DFT results

compound & symmetry & measured & method & remark & average volume per atom [Å^3/atom] \\
\hline
CuTlSe2 & I-42d, No. 122 & volume 24.81 Å³/atom (diffraction) & DFT (PBEsol) & - & 25.2 \\
rock-salt BaS & Fm-3m & volume 32.58 Å³/atom (diffraction) & PET-MAD (a learned potential that was trained on r2SCAN), at its own relaxed structure and not DFT's & - & 33.1 \\
TiOBr & Pmmn, No. 59 & volume 18.77 Å³/atom (diffraction) & LAK & - & 19.4 \\
Ti2Sm2O5S2 & I4/mmm, No. 139 & volume 15.22 Å³/atom (diffraction) & RPBE & - & 15.9 \\
B2 CoTi & Pm-3m, No. 221 & - & B3LYP & - & 13.9 \\
Fe2P-type Pt2Ge & P-62m, No. 189 & - & AM05 & - & 15.1 \\
PtS & P42/mmc & volume 18.36 Å³/atom (diffraction) & r2SCAN+rVV10 & - & 18.4 \\
Cs5P5Se12 & P-4, No. 81 & volume 33.46 Å³/atom (292 K, diffraction) & r2SCAN0 & - & 34.7 \\
covellite CuS & - & volume 17.01 Å³/atom (diffraction) & DFT (PBE) & - & 17.3 \\
delta-Y2S3 & - & volume 23.57 Å³/atom (293 K, diffraction) & revTPSS & - & 23.8 \\
scheelite-type WBaO4 & I41/a, No. 88 & - & optB88-vdW & - & 16.9 \\
Hg3Cs2I8 & Cm, No. 8 & volume 45.23 Å³/atom (294 K, diffraction) & AM05 & it relaxed far from the starting structure & 53.0 \\
calcite-type VBO3 & R-3c & volume 8.64 Å³/atom (diffraction) & vdW-DF-cx & - & 8.8 \\
EuF3 & Pnma & volume 12.74 Å³/atom (diffraction) & HSE06 hybrid DFT & - & 12.8 \\
orthorhombic MnTbO3 & - & volume 11.43 Å³/atom (diffraction) & optB88-vdW & - & 11.4 \\
BiPS4 & Ibca, No. 73 & volume 24.13 Å³/atom (diffraction) & r2SCAN+D3 & - & 23.8 \\
VNa3B6O13 & P212121, No. 19 & volume 10.77 Å³/atom (273 K, diffraction) & optB86b-vdW & - & 10.6 \\
CoZr2 & I4/mcm, No. 140 & volume 18.62 Å³/atom (diffraction) & HSEsol & - & 18.6 \\
Ga2CaO4 & Pna21, No. 33 & volume 12.69 Å³/atom (diffraction) & revPBE+D3 & - & 13.2 \\
AlCl3 & C2/m, No. 12 & volume 22.09 Å³/atom (diffraction) & HSEsol & - & 23.9 \\
Cu3KS2 & C2/m, No. 12 & volume 18.23 Å³/atom (diffraction) & DFT (PBEsol) & - & 17.2 \\
GaVCo2 & Fm-3m, No. 225 & volume 12.08 Å³/atom (diffraction) & BLYP & - & 12.4 \\
Nb2NiO6 & Pbcn, No. 60 & volume 11.09 Å³/atom (diffraction) & vdW-DF-cx & - & 11.0 \\
C15 Al2Yb & - & - & HSE06+D3 & - & 19.8 \\
C15 Cr2Zr & - & volume 15.65 Å³/atom (diffraction) & vdW-DF3-opt2 & - & 14.8 \\
PdSe & P42/mbc, No. 135 & volume 19.50 Å³/atom (153 K, diffraction) & DFT (PBEsol) & - & 19.5 \\
mullite-type Fe4Bi2O9 & - & volume 13.34 Å³/atom (diffraction) & AM05 & - & 13.3 \\
orthorhombic GeS2 & Fdd2 & volume 24.82 Å³/atom (diffraction) & PET-OMat (a learned potential that was trained on PBE), at its own relaxed structure and not DFT's & - & 29.5 \\
Cr2SiO4 & Fddd, No. 70 & volume 10.89 Å³/atom (diffraction) & PBE+U & - & 11.6 \\
A7 Sb & - & volume 29.99 Å³/atom (78 K, diffraction) & RPBE & - & 33.4 \\
Cd6Yb & I23, No. 197 & volume 22.76 Å³/atom (diffraction) & HSE06 hybrid DFT & - & 23.5 \\
L12 Cu3Pt & - & - & PET-OMATPES (a learned potential that was trained on r2SCAN), at its own relaxed structure and not DFT's & - & 12.5 \\